Calculated properties

crystal & space group & system & functional & remark & result & measured \\
\hline
Pb3ZrTi2O9 & P4mm & +2.25% biaxial strain in the (001) plane, other dimensions held & PBE+U & - & average electron effective mass 0.65 m_0 & - \\
AsNi2P & Amm2, No. 38 & -1.5% biaxial strain in the (001) plane & DFT (PBEsol) & - & lattice constant a 4.835 Å; length of lattice vector b 3.442 Å; lattice constant c 18.53 Å; ρ_calc 7.215 g/cm3; average nearest-neighbor distance 2.317 Å; min. P–1NN distance 2.264 Å & - \\
C5Nb4V & R-3m, No. 166 & at 2 GPa & DFT (PBEsol) & - & near-Fermi-level density of states (DOS, window half-width ≈ 0.2 eV) 0.420 states/eV per atom & - \\
LaScTa2O8 & Cm & -1% biaxial strain in the (001) plane & DFT (PBEsol) & - & volume 13 Å3/atom & - \\
AlGaInP3 & Cm, No. 8 & -0.8% biaxial strain in the (100) plane & rev-vdW-DF2 & - & hole conductivity effective mass (directional harmonic mean) 0.254 m_0 & - \\
KLiTe & P4/nmm & +3% biaxial strain in the (001) plane & DFT (PBEsol) & doubtful & hole conductivity effective mass (directional harmonic mean) 0.626 m_0 & - \\
Zr4HfO10 & Immm & - & SevenNet-l3i5 (machine-learned potential) & without LO-TO splitting & highest Γ-point phonon frequency 636 cm^-1 & - \\
anti-CdCl2-type Cs2O & - & at 1 GPa & r2SCAN meta-GGA & - & volume 32 Å3/atom & Cs2O (R-3m) at ambient pressure: volume 33.10 Å³/atom (diffraction) \\
SnGeSe2 & R-3m & +1% biaxial strain in the (0001) plane & PET-OMAD-S (machine-learned potential) & - & volume 24 Å3/atom & - \\
N2ScY & C2/m, No. 12 & - & DFT-LDA & - & E_form -2.2 eV per atom & - \\
LiSe6Ti3 & P-3m1, No. 164 & +2.4% biaxial strain in the (0001) plane & SCAN & - & near-Fermi-level density of states (DOS, window half-width ≈ 0.2 eV) 0.453 states/eV per atom & - \\
Hf3N2O3 & Cmcm, No. 63 & at 6 GPa & TPSS & - & computed Eg 3.4 eV & - \\
Co5Fe7Ni2 & P2/m, No. 10 & +2% biaxial strain in the (001) plane & DFT (PBEsol) & doubtful & energy difference ΔE with respect to the unstrained lattice 7.194 meV atom⁻¹ & - \\
Bi3Sb3Se2STe6 & - & sheet, +4.5% uniaxial strain in its plane, at right angles to a shortest lattice vector, other dimensions held & DFT (PBE) & - & energy difference ΔE with respect to the unstrained lattice 9.269 meV atom⁻¹; σ2D (uniaxial, tensile positive) 1.973 N/m; hole conductivity effective mass (directional harmonic mean) 0.489 m_0 & - \\
Al4CdO8Zn & F-43m, No. 216 & - & DFT (PBEsol) & - & volume 10 Å3/atom & - \\
In2PAs & P-4m2 & at 1 GPa & PET-OMAD-S (machine-learned potential) & - & volume 26 Å3/atom & - \\
SrSc2HfO6 & R32 & - & DFT (PBEsol) & without LO-TO splitting & highest Γ-point phonon frequency 726 cm^-1 & - \\
HfO4Sn & P-4m2, No. 115 & - & HSE06@PBE & - & computed smallest direct gap 3.393 eV & - \\
Ga3AlN4 & Pmc21 & +1.5% uniaxial strain along [100] & GFN1-xTB (tight binding) & - & energy difference ΔE with respect to the unstrained lattice 1.289 meV atom⁻¹; stress along the uniaxial loading direction (positive for tension) 2.144 GPa & - \\
AsCr & Pnma, No. 62 & -2.4% biaxial strain in the (100) plane & DFT (PBE) & - & total magnetic moment per atom 1.2 μB/atom & AsCr (zincblende, F-43m): saturation moment per atom 1.5 μB (film, 300 K, epitaxial on GaAs(001), field in plane, SQUID magnetometry) \\
CuMg4O5 & R-3m, No. 166 & - & MACE-MPA-0 (machine-learned potential) & without LO-TO splitting & highest Γ-point phonon frequency 618 cm^-1 & - \\
alpha-Ge2Mo & - & +1.5% biaxial strain in the (001) plane & SevenNet-0 (machine-learned potential) & - & energy difference ΔE with respect to the unstrained lattice 5.601 meV atom⁻¹; mean biaxial stress (tension positive) 3.725 GPa & - \\
half-Heusler BiNiY & - & - & SevenNet-l3i5 (machine-learned potential) & - & volume 23 Å3/atom & - \\
Sc2GaN3 & P-3m1 & on the lattice of Sc2AlN3 & HSE03 & - & computed Eg 1.5 eV & - \\